DFT results

According to r2SCAN and r2SCAN+rVV10, monoclinic HgAg2GeSe2S2 [C2, #5] has a static relative permittivity of 15.0.
According to r²SCAN, tetragonal Cu2Sr5O8 [I4/mmm, #139] has a static relative permittivity of 13.9.
At the r2SCAN and r2SCAN+rVV10 level, Li2ZnI4 [Pnma] shows a static relative permittivity of 8.7.
According to r²SCAN, alpha-aluminum fluoride has a static relative permittivity of 4.8. Experimentally, it has a static permittivity of 6.
According to r2SCAN and r2SCAN+rVV10, orthorhombic K3OCl [Pnma, #62] has a static relative permittivity of 8.7.
According to r2SCAN and r2SCAN+rVV10, BS [P-3m1] has a static relative permittivity of 6.3.
At the r2SCAN and r2SCAN+rVV10 level, monoclinic NbS2Cl2 [C2/m, #12] shows a static relative permittivity of 6.3.
At the r2SCAN and r2SCAN+rVV10 level, monoclinic AgNH3Br [P2_1/m, #11] shows a static relative permittivity of 6.6.
At the r²SCAN level, RbCrO3Cl [P21/c] shows a static relative permittivity of 5.2.
At the r2SCAN+U and HSE06 level, Suzuki-type CoLi6Cl8 shows a static relative permittivity of 10.3.
According to r2SCAN and r2SCAN+rVV10, orthorhombic SiSeS [Cmmm, #65] has a static relative permittivity of 5.8.
According to r²SCAN, CaFe2O4-type strontium yttrium oxide has a static relative permittivity of 18.7. As measured, SrY2O4 (Pnma) has a static permittivity of 15.4 (polycrystal, microwave measurement at 11 GHz).
At the r²SCAN level, trigonal SnCaTeO6 [P312, #149] shows a static relative permittivity of 9.0.
At the r²SCAN level, wurtzite beryllium oxide [P6_3mc, #186] shows a static relative permittivity of 7.0. When BeO (P63mc) is measured, the static permittivity is 6.7 (ceramic).
At the r2SCAN+U and HSE06 level, triclinic CrNiBiO5 [P-1, #2] shows a static relative permittivity of 18.2.
According to r2SCAN and HSE06, double perovskite TaHoEu2O6 has a static relative permittivity of 23.9.
At the r2SCAN and r2SCAN+rVV10 level, tetragonal AlInZnTe4 [I-4, #82] shows a static relative permittivity of 10.7.
At the r2SCAN+U and HSE06 level, rhombohedral Fe4NiMgO8 [R3m, #160] shows a static relative permittivity of 13.6.
According to r2SCAN+U+rVV10 and PBEsol+U, VTe [P4/nmm] has a static relative permittivity of 14.6.
At the r²SCAN level, Ca2BiScO6 [P21/c] shows a static relative permittivity of 22.0.
According to r2SCAN and HSE06, trigonal Mn2CaAs2 [P-3m1, #164] has a static relative permittivity of 13.5.
At the r²SCAN level, tetragonal actinium oxybromide [P4/nmm, #129] shows a static relative permittivity of 13.2.
According to r2SCAN+U and HSE06, orthorhombic terbium manganite has a static relative permittivity of 16.9. Experiment gives it a static permittivity of 16.27 (single crystal, along a, 300 K, infrared reflectivity).
At the r2SCAN and r2SCAN+rVV10 level, ilmenite-type SnTiO3 [R-3, #148] shows a static relative permittivity of 22.8.
According to r2SCAN and r2SCAN+rVV10, monoclinic SnGeS3 [P2_1/c, #14] has a static relative permittivity of 27.3.
According to r2SCAN+rVV10 and HSE06, Cs2MnTe2 [Ibam] has a static relative permittivity of 7.0.
According to r²SCAN, olivine-type Mg2SiS4 [Pnma, #62] has a static relative permittivity of 9.0.
According to r²SCAN, yavapaiite-type SrGeP2O8 [C2/m, #12] has a static relative permittivity of 10.7.
According to r²SCAN, rhombohedral alite (tricalcium silicate) has a static relative permittivity of 9.6.
At the r2SCAN and r2SCAN+rVV10 level, monoclinic BaNaSbS3 [P2_1/c, #14] shows a static relative permittivity of 10.4.
According to r2SCAN and r2SCAN+rVV10, Rb2PtAs2 [Cmcm] has a static relative permittivity of 11.4.
At the r2SCAN+U and HSE06 level, monoclinic CrMgF5 [C2/c, #15] shows a static relative permittivity of 11.4.